DFT results

At the PBEsol level, strontium metatantalate (C2/m) (remark: without LO-TO splitting) shows a top optical phonon of 843 cm-1.

At the SevenNet-l3i5 (machine-learned potential) level, calcium magnesium oxide (P4/nmm) shows a volume of 13.2 Å³/atom.

At the MACE-MPA-0+D3(BJ) (machine-learned potential) level, strontium bismuth titanium oxide (SrBi2TiO6) (R3) (under 4 GPa pressure) shows a volume of 14.4 Å³/atom.

According to PBEsol, TiNiIn intermetallic (P6_3/mmc) has a density of states within about 0.2 eV of the Fermi level of 0.743 states/eV per atom, a shear modulus (Hill average) of 43.44 GPa, a Young's modulus (Hill average) of 117.9 GPa, an elastic constant C11 of 222.4 GPa, an elastic constant C12 of 139.1 GPa and an elastic constant C13 of 84.93 GPa.

According to SevenNet-l3i5 (machine-learned potential), ordered PbS0.25Se0.5Te0.25 (R3m) has a volume of 30.6 Å³/atom.

At the HSE06 level, La3InO (P4/mmm) shows an energy of formation of -1.35 eV/atom.

At the HISS+SOC level, La2CaAl intermetallic (P4/mmm) shows a theoretical band gap of 0.00 eV.

According to PBEsol, scandium tungsten boride (ScW2B6) (P6/mmm) (remark: doubtful) has a density of states within about 0.2 eV of the Fermi level of 0.356 states/eV per atom.

At the PBEsol level, cobalt manganese boride (CoMn3B2) (Fmm2) (keeping the PdMn3B2 lattice) (remark: without LO-TO splitting) shows a top optical phonon of 499 cm-1.

According to HSE06, InB3P4 (R3m) (under 10 GPa pressure) has a theoretical band gap of 0.00 eV.

According to PBEsol, RbAsF4 (C2) has a volume of 18.9 Å³/atom.

According to HSE06, wolframite-type ScNbO4 (P2/c) has a theoretical band gap of 5.14 eV. When it is measured, the band gap is 4.8 eV (monoclinic wolframite-type, powder, UV-vis diffuse reflectance).

At the HSE06 level, copper niobium antimonide (CuNb2Sb3) (P-4m2) shows a volume of 19.6 Å³/atom.

At the PET-OMAD-S (machine-learned potential) level, scandium palladium silicide (Sc2PdSi2) (P4/mbm) shows an energy of formation of -1.03 eV/atom.

At the PBEsol level, TiAu2 intermetallic (I4/mmm) (remark: doubtful: it relaxed to a cell whose proportions differ from the given one's by over 8%) shows a net moment of 0.10 μB/atom.

At the SevenNet-l3i5 (machine-learned potential) level, Zr2Fe2Ga intermetallic (C2/m) shows a highest zone-centre vibration of the computed cell of 297.8 cm⁻¹.